PbHgTi4C2 (P-6m2, no. 187), (11-20) in-plane biaxial strain of -1% by PBEsol -> lattice constant a 3.117 Å, lattice constant c 13.74 Å, density 8.886 g/cm³, mean distance to the nearest neighbour 2.315 Å, shortest distance from Pb to its first shell of neighbours 2.975 Å, longest distance from Pb to its first shell of neighbours 3.153 Å
Pt3ZrSi3Ge (Pm, no. 6) by PBEsol -> lattice constant a 5.655 Å, lattice constant b 3.823 Å, lattice constant c 5.938 Å, density 10.98 g/cm³, mean distance to the nearest neighbour 2.480 Å, β of the conventional cell 100.9 °
HfMg4SiO8 (C2/m, no. 12), under uniaxial strain of -2% in the [010] direction by PBE -> lattice constant a 10.51 Å, lattice constant b 5.851 Å, lattice constant c 6.021 Å, density 4.717 g/cm³, mean distance to the nearest neighbour 1.910 Å, shortest distance from O to its first shell of neighbours 1.802 Å
Bi2AgS3Br (P2_1/m, no. 11), under uniaxial strain of +1.2% in the [100] direction by PBEsol -> lattice constant a 7.798 Å, lattice constant b 3.970 Å, lattice constant c 10.81 Å, density 7.122 g/cm³, mean distance to the nearest neighbour 2.709 Å, shortest distance from Bi to its first shell of neighbours 2.595 Å
CrAgSeTe (R3m, no. 160), (0001) in-plane biaxial strain of -1.5% by PBEsol -> lattice constant a 3.762 Å, lattice constant c 21.50 Å, density 6.926 g/cm³, mean distance to the nearest neighbour 2.603 Å, shortest distance from Ag to its first shell of neighbours 2.650 Å, longest distance from Ag to its first shell of neighbours 3.001 Å
ordered Ga0.5In0.5As0.5Sb0.5 (Pmm2, no. 25) by PBE -> lattice constant a 4.361 Å, lattice constant b 4.399 Å, lattice constant c 6.227 Å, density 5.300 g/cm³, mean distance to the nearest neighbour 2.627 Å, shortest distance from Ga to its first shell of neighbours 2.569 Å
ordered Hf0.75Zr0.25Mo2 (R3m, no. 160), (0001) in-plane biaxial strain of +1.6% by PBEsol -> lattice constant a 5.392 Å, lattice constant c 25.57 Å, density 10.79 g/cm³, mean distance to the nearest neighbour 2.784 Å, shortest distance from Hf to its first shell of neighbours 3.072 Å, longest distance from Hf to its first shell of neighbours 3.289 Å
ordered Hf0.25Zr0.25Ti0.5O2 (P-4m2, no. 115) by PBEsol -> lattice constant a 3.882 Å, lattice constant c 10.09 Å, density 5.390 g/cm³, mean distance to the nearest neighbour 1.979 Å, shortest distance from Ti to its first shell of neighbours 1.966 Å, longest distance from Ti to its first shell of neighbours 1.976 Å
Sb2AsPF (C2/m, no. 12), (001) in-plane biaxial strain of +1% by PBE+D3(BJ) -> lattice constant a 11.00 Å, lattice constant b 3.957 Å, lattice constant c 11.22 Å, density 5.569 g/cm³, mean distance to the nearest neighbour 2.378 Å, shortest distance from As to its first shell of neighbours 2.477 Å
ordered GeSe0.75Te0.25 (Pm, no. 6), (001) in-plane biaxial strain of -1.2% by r²SCAN+rVV10 -> lattice constant a 4.528 Å, lattice constant b 3.845 Å, lattice constant c 11.28 Å, density 5.541 g/cm³, mean distance to the nearest neighbour 2.568 Å, shortest distance from Te to its first shell of neighbours 2.708 Å
TiV2NbO8 (Pm) by PBEsol -> lattice constant a 6.079 Å, lattice constant b 3.871 Å, lattice constant c 8.565 Å, density 3.054 g/cm³, mean distance to the nearest neighbour 1.838 Å, β of the conventional cell 90.02 °
Ni2CoHfSi4 (Pm, no. 6), under 5 GPa pressure by PBEsol -> lattice constant a 5.198 Å, lattice constant b 3.646 Å, lattice constant c 5.378 Å, density 7.788 g/cm³, mean distance to the nearest neighbour 2.305 Å, shortest distance from Si to its first shell of neighbours 2.184 Å
PtWS4 (P-6m2, no. 187), under 1.5 GPa pressure by rev-vdW-DF2 -> lattice constant a 3.244 Å, lattice constant c 11.88 Å, density 7.777 g/cm³, mean distance to the nearest neighbour 2.427 Å, mean distance from the Pt site to its 6 nearest neighbours 2.424 Å
Ag2Te (F-43m, no. 216), under 1 GPa pressure by PBE -> lattice constant a 6.600 Å, density 7.932 g/cm³, mean distance to the nearest neighbour 2.858 Å, shortest distance from Ag to its first shell of neighbours 2.858 Å, longest distance from Ag to its first shell of neighbours 2.858 Å, change in volume -1.608 %; vs expt.: Ag2Te (hessite, P21/c) at ambient pressure: density = 8.4 g/cm³
MoCr3O8 (P2/m), -1.6% uniaxial strain along [001] by PBEsol -> lattice constant a 4.558 Å, lattice constant b 2.885 Å, lattice constant c 8.879 Å, density 5.405 g/cm³, mean distance to the nearest neighbour 1.889 Å, shortest distance from Mo to its first shell of neighbours 1.897 Å
NaAlSi (P4/nmm), +1% biaxial strain in the (110) plane by PBE -> lattice constant a 4.139 Å, lattice constant c 7.422 Å, density 2.039 g/cm³, mean distance to the nearest neighbour 2.761 Å, shortest distance from Si to its first shell of neighbours 2.579 Å, longest distance from Si to its first shell of neighbours 2.579 Å; vs expt.: unstrained NaAlSi (anti-PbFCl type, P4/nmm): a = 4.122, c = 7.363 Å (single crystal, single-crystal XRD)
GeZrO4 (Cmmm), +1% uniaxial strain along [010] by PBEsol -> lattice constant a 6.543 Å, lattice constant b 6.745 Å, lattice constant c 3.054 Å, density 5.615 g/cm³, mean distance to the nearest neighbour 1.945 Å, shortest distance from Ge to its first shell of neighbours 1.894 Å
GaAlP2 (P-4m2) by PBEsol -> lattice constant a 3.859 Å, lattice constant c 5.450 Å, density 3.246 g/cm³, mean distance to the nearest neighbour 2.361 Å, shortest distance from Ga to its first shell of neighbours 2.361 Å, longest distance from Ga to its first shell of neighbours 2.361 Å
SnHfSr2O6 (P4/mmm, no. 123), under 1.5 GPa pressure by PBE -> lattice constant a 4.121 Å, lattice constant c 8.185 Å, density 6.790 g/cm³, mean distance to the nearest neighbour 2.219 Å, shortest distance from Hf to its first shell of neighbours 2.054 Å, longest distance from Hf to its first shell of neighbours 2.061 Å
ordered Y3In0.5Al0.5N4 (C2/m, no. 12) by PBEsol -> lattice constant a 21.68 Å, lattice constant b 3.383 Å, lattice constant c 5.842 Å, density 6.126 g/cm³, mean distance to the nearest neighbour 2.326 Å, β of the conventional cell 94.87 °
face-centered cubic Co by PBE -> lattice constant a 3.529 Å, density 8.905 g/cm³, mean distance to the nearest neighbour 2.496 Å; vs expt.: a = 3.544 Å (αCo (fcc)), density = 8.8 g/cm³ (fcc, 298 K)
MnCuO2 (P-1, no. 2), under 2.5 GPa pressure by PBEsol -> lattice constant a 2.830 Å, lattice constant b 3.033 Å, lattice constant c 5.866 Å, density 5.725 g/cm³, mean distance to the nearest neighbour 1.839 Å, shortest distance from O to its first shell of neighbours 1.819 Å; vs expt.: MnCuO2 (crednerite, C2/m) at ambient pressure: density = 5380 kg/m³, or 5.38 g/cm³; MnCuO2 (triclinic distorted delafossite, C-1 setting, P-1): a = 5.575, b = 2.88, c = 5.893 Å (2 K, neutron powder diffraction, on the paper's own axes)
multilayer Ti3C2 MXene, under 6 GPa pressure by PBEsol -> lattice constant a 3.008 Å, lattice constant c 14.75 Å, density 4.816 g/cm³, mean distance to the nearest neighbour 2.060 Å, shortest distance from C to its first shell of neighbours 2.036 Å, longest distance from C to its first shell of neighbours 2.153 Å
Sn3S2Se (C2/m, no. 12), ordered, space group Immm by PBEsol -> lattice constant a 7.111 Å, lattice constant b 12.30 Å, lattice constant c 4.100 Å, density 5.659 g/cm³, mean distance to the nearest neighbour 2.871 Å